Simulation summary

We ran r2SCAN meta-GGA on LuNaSSe(1 0 0) surface (space group I41md, tetragonal) (11.2 Å slab) and found that its computed band gap is 2.64 eV.
When Nb2Mo2SeS5 (space group Pm, monoclinic) is calculated with DFT (PBE), the formation enthalpy is -0.89 eV atom⁻¹.
When a neutral Mo-on-Nb antisite defect in NbMoN2 (space group P-6m2, hexagonal) (calculated in a cell of 36 atoms) is calculated with DFT (PBE), the near-Fermi-level density of states (DOS, window half-width ≈ 0.4 eV) is 0.486 states/eV per atom.
When α-NaFeO2-type potassium bismuth sulfide is calculated with HSEsol, the computed largest Eg near the Fermi energy is 2.115 eV and the computed E_LUMO − E_HOMO is 2.115 eV. In experiments on it, the band gap is 1.55 eV (powder, diffuse reflectance).
When the (10-10) surface of LuS (space group P63/mmc) (12.5 Å film) is calculated with DFT (PBEsol), the surface energy γ is 1.06 J/m².
We ran r2SCAN meta-GGA on a neutral Sc vacancy in Sc2InGaN4 (space group R-3m) (32-atom cell, from the pure elements) (remark: doubtful) and found that its formation energy is 9.38 eV.
We ran DFT (PBE) on the (110) surface of Ca3CdO4 (space group P4/mmm) (7.1 Å film) and found that its ionization potential is 3.78 eV.
We ran DFT-LDA on Cl incorporated on the Se sublattice (6-fold site) in Bi2Se (space group P-3m1, trigonal) (1 in every 12 substituted) and found that its near-Fermi-level density of states (DOS, window half-width ≈ 0.4 eV) is 0.502 states/eV per atom.
When BaSr2TiSn2O9 (space group P-3m1, trigonal) is calculated with DFT (PBE), the effective mass of electrons is 0.36 m_0.
We ran DFT (PBE) on Ta2Co(1 0 1) surface (space group I4/mcm, tetragonal) (9.7 Å slab) and found that its surface energy γ is 2.78 J/m².
We ran DFT (PBEsol) on a neutral Ni vacancy in PdNiSi4 (space group R-3m, rhombohedral) (calculated in a cell of 24 atoms) and found that its average outward relaxation of the first-neighbor shell around the defect is -0.056 Å and its maximum atomic displacement in the host lattice is 0.341 Å.
When a neutral O vacancy (site 5 of 6) in MgZn2O3 (space group P3m1, trigonal) (calculated in a cell of 36 atoms) is calculated with HSE06@PBE, the computed largest Eg near the Fermi energy is 1.711 eV and the computed E_LUMO − E_HOMO is 1.711 eV. Experimentally, MgZn2O3 (alloy, P63mc) has a band gap of 3.99 eV (film, optical transmission).